Simulation summary

Measurements on unstrained RhTa (phase not stated) find a band gap of 0 eV (a metal, no gap). When RhTa (space group Pm-3m) (using the ScRh cell parameters) is calculated with HISS, the calculated band gap is 0.0 eV.

In experiments on SnCdAs2 (I-42d), the band gap is 0.26 eV (chalcopyrite, 0 K). We ran HSE06 on chalcopyrite SnCdAs2 (space group I-42d) and found that its calculated band gap is 0.2 eV.

We ran GW (G0W0@r2SCAN) on PdNiSr2Se4 (space group C2/m) and found that its calculated band gap is 0.4 eV.

We ran r²SCAN on Ga5CuRu4 (space group P4/mmm) and found that its calculated band gap is 0.0 eV.

When InGeP (space group P3m1) is calculated with r²SCAN, the calculated band gap is 0.3 eV.

We ran HLE17 on Al3Au8CoTi4 (space group P4/mmm) (pressurized to 8 GPa) and found that its calculated band gap is 0.0 eV.

When Ga4NP3 (space group P3m1) (uniaxial [1-100] strain of +2%, laterally clamped) is calculated with LDA, the calculated band gap is 0.0 eV.

We ran PBEsol on Al3Ir2PtCo2 (space group Pmm2) (using the Co2PtNi2Al3 cell parameters) and found that its calculated band gap is 0.0 eV.

When Cr2VNb2N5 (space group P-1) (C2/m order) is calculated with HSE06, the calculated band gap is 0.0 eV.

When FeSrO3 (Pm-3m) is measured, the band gap is 0.0 eV (film, ellipsometry). When cubic perovskite FeSrO3 ((001) biaxial strain, ε = +1%) is calculated with HSE06, the calculated band gap is 0.0 eV.

When La3Ni2S6 (space group I4/mmm) (+1.2% biaxial strain in the (001) plane) is calculated with HSE06, the calculated band gap is 0.0 eV.

When rhombohedral AlBiO3 is calculated with DD-r2SCANH, the calculated band gap is 4.6 eV.

When MoVN2 (space group P-6m2) is calculated with TM, the calculated band gap is 0.0 eV.

When AlAu6Y2 (space group C2/m) is calculated with HSE06, the calculated band gap is 0.0 eV.

We ran HSEsol on Pt4Y3As4 (space group Immm) (using the Y3Ni4As4 cell parameters) and found that its calculated band gap is 0.0 eV.

When C7H7NO2Se4 (space group P21/c) is calculated with r2SCAN+rVV10, the calculated band gap is 1.4 eV.

When C22H14N2 (space group P21/c) (at 2 GPa) is calculated with r2SCAN0, the calculated band gap is 3.5 eV.

When WO2F2 (space group Cmcm) is calculated with SCAN, the calculated band gap is 2.9 eV.

We ran HSE06 on BiGa (space group P2/m) and found that its calculated band gap is 0.0 eV.

We ran GLLB-SC on PdS2Br6 (space group P-1) (pressurized to 4 GPa) and found that its calculated band gap is 1.4 eV.

We ran r²SCAN on CO2 (space group P42/mnm) (at 1 GPa) and found that its calculated band gap is 7.1 eV.

When Co3PdB2 (space group Fmm2) is calculated with SOGGA, the calculated band gap is 0.0 eV.

We ran PBEsol on Cr7Ge (space group Pm-3) ((111) biaxial strain, ε = -2%) and found that its calculated band gap is 0.0 eV.

When stannite-type CdCu2GeTe4 is calculated with HSE06, the calculated band gap is 0.7 eV.